Computed values

Within r²SCAN, hexagonal Fe3Sn ([1-100] axis strained uniaxially by +1%) is found to have a net magnetization of 2.00 μB per atom. In the lab, Fe3Sn (P63/mmc) shows a net moment of 1.7 μB/atom (at 2 K, by SQUID magnetometry, on a single crystal).
Mn3HgS2Se2 (space group R3m) was studied in HSE06 (remark: not the ground state), where its net magnetization equals 1.88 μB per atom.
GdGaAl3 (space group I4mm, tetragonal) was studied in HSE03, where its net magnetization equals 1.44 μB per atom.
Within MN15-L, IrPt2Fe (space group Pmmm) (remark: not the ground state) is found to have a net magnetization of 1.23 μB per atom.
NiZrF6 (space group Fm-3m, cubic) (under biaxial strain of -1.5% in the (001) plane) was studied in HSE06, where its net magnetization equals 0.25 μB per atom.
MoTeS4 (space group P2/m, monoclinic) was studied in rVV10, where its net magnetization equals 0.08 μB per atom.
CrGa2O4 (space group P-3m1, trigonal) was studied in LDA+U, where its net magnetization equals 0.50 μB per atom.
Within LDA, MnNiAl2 (space group Cmmm, orthorhombic) is found to have a net magnetization of 0.51 μB per atom. Experimentally, Ni0.5Mn0.5Al (alloy, Pm-3m) has a saturation moment per atom of 0.385 μB (4 K, vibrating sample magnetometry).
Within r²SCAN, MnTe (space group F-43m) is found to have a net magnetization of 2.50 μB per atom.
NdCoSi3 (space group I4mm, tetragonal) was studied in PBEsol+U, where its net magnetization equals 0.62 μB per atom.
Mg3Mn2HgSe6 (space group P3m1, trigonal) was studied in r2SCAN+rVV10 (remark: not the ground state), where its net magnetization equals 0.83 μB per atom.
Sc3Co2Ga (space group P4/mmm, tetragonal) was studied in r2SCAN+SOC, where its net magnetization equals 0.18 μB per atom.
MnRuP4 (space group P2/m, monoclinic) (with the lattice vectors of MnRuAs4) was studied in GGA-PBEsol, where its net magnetization equals 0.17 μB per atom.
Within LDA, Mn3Si2Al (space group Cmmm, orthorhombic) (with the lattice vectors of Mn3Ga2Al) is found to have a net magnetization of 1.06 μB per atom.
Co2Ni3Ag (space group P4/mmm, tetragonal) (under biaxial strain of +1.5% in the (001) plane) was studied in r²SCAN, where its net magnetization equals 0.99 μB per atom.
Within rVV10, VTe2 (space group R3m, rhombohedral) is found to have a net magnetization of 0.31 μB per atom.
Within rev-vdW-DF2, HfCoPt2 (space group P4/mmm, tetragonal) is found to have a net magnetization of 0.21 μB per atom.
Within HSE12, L10 CrPt (space group P4/mmm, tetragonal) is found to have a net magnetization of 0.00 μB per atom.
cubic Mn2RuSn (space group F-43m, cubic) (under biaxial strain of -1% in the (111) plane) was studied in r²SCAN, where its net magnetization equals 2.00 μB per atom.
Within r2SCAN+rVV10, LaCoGe (space group P4/nmm, tetragonal) is found to have a net magnetization of 0.45 μB per atom.
Ba2IrPdO6 (space group Fm-3m, cubic) (with the lattice vectors of Ba2IrNiO6) was studied in r²SCAN, where its net magnetization equals 0.42 μB per atom.
Within r2SCAN+rVV10, Mn4Rh4Bi3Sb (space group P-43m) is found to have a net magnetization of 1.26 μB per atom.
Within GGA-PBEsol, KMnSe2 (space group I-4m2, tetragonal) is found to have a net magnetization of 1.00 μB per atom.
Within GGA-PBEsol, LaPdMnGe2 (space group I-4m2, tetragonal) (P = 5 GPa) is found to have a net magnetization of 0.71 μB per atom.